Calculations on InAlSe2 (Cm) (+1% uniaxial strain along [100]) with PBE+D3(BJ) yield an atomic volume of 23.7 Å³ per atom.

In the lab, WP (Pnma) shows a volume of 14.39 Å³/atom (diffraction). With LDA, we obtain for WP (P-6m2) an atomic volume of 14.1 Å³ per atom.

Experimentally, unstrained Al2O3 (R-3c) has a volume of 8.47 Å³/atom (300 K, diffraction). With LDA, we obtain for Al2O3 (R3m) (+1.6% strain applied along the [0001] axis) an atomic volume of 8.9 Å³ per atom.

Calculations on In2GaSbAs2 (P3m1) with GGA-PBE yield an atomic volume of 29.8 Å³ per atom.

Calculations on SiSn (R-3m) with PET-OMat-S (machine-learned potential) yield an atomic volume of 27.9 Å³ per atom.

Measurements on SiC (P63mc) find a volume of 10.34 Å³/atom (diffraction). With LDA, we obtain for 2H-SiC (P6_3mc) an atomic volume of 10.1 Å³ per atom.

Calculations on SnTi2SiO8 (Cmm2) with r2SCAN+rVV10 yield an atomic volume of 10.1 Å³ per atom.

With GGA-PBE, we obtain for MgHgS2 (P-4m2) (-2.4% biaxial strain parallel to (001)) an atomic volume of 24.5 Å³ per atom.

With PBE+U, we obtain for GdIr4Ge12 (Im-3) an atomic volume of 19.3 Å³ per atom.

With GGA-PBE, we obtain for Sr2BiH (P4/mmm) an atomic volume of 31.9 Å³ per atom.

With PET-OMat-S (machine-learned potential), we obtain for NiTi2S2Se2 (Cm) (-1% strain applied along the [100] axis) an atomic volume of 17.2 Å³ per atom.

Calculations on CoAgAl2 (P4/mmm) (ferromagnetic) with GGA-PBEsol yield an atomic volume of 13.7 Å³ per atom.

Measurements on unstrained TaC (Fm-3m) find a volume of 11.04 Å³/atom (diffraction). Calculations on rock-salt TaC (Fm-3m) (-2% strain applied along the [111] axis) with PET-OMat-S (machine-learned potential) yield an atomic volume of 11.1 Å³ per atom.

With PBE+D3(BJ), we obtain for WHf2ZrS5Se3 (Pm) an atomic volume of 21.3 Å³ per atom.

With EAM (force field), we obtain for WCo2 (Fd-3m) an atomic volume of 12.8 Å³ per atom.

Calculations on Pb2NiN2 (I4/mmm) with GGA-PBEsol yield an atomic volume of 16.7 Å³ per atom.

Calculations on Mg3HgF8 (C2/m) with GGA-PBE yield an atomic volume of 12.8 Å³ per atom.

With PBE+D3(BJ), we obtain for Sc3B5N8 (P3m1) an atomic volume of 10.4 Å³ per atom.

With PBE+D3(BJ), we obtain for ZrSSe (P-6m2) an atomic volume of 22.8 Å³ per atom.

Calculations on AlB4N5 (Cm) (at 4 GPa) with rev-vdW-DF2 yield an atomic volume of 8.6 Å³ per atom.

With MEAM (force field), we obtain for Co3Fe (C2/m) (-2.4% biaxial strain in the (001) plane) an atomic volume of 11.1 Å³ per atom.

When PbTiO3 (P4mm) is measured, the volume is 12.63 Å³/atom (diffraction). With GGA-PBEsol, we obtain for cubic PbTiO3 (relaxed from Pmmm) an atomic volume of 12.1 Å³ per atom.

With SevenNet-l3i5+D3(BJ) (machine-learned potential), we obtain for wolframite-type ScTaO4 (P2/c) an atomic volume of 11.8 Å³ per atom.

With LDA, we obtain for Sn3N4 (I-43d) an atomic volume of 14.2 Å³ per atom.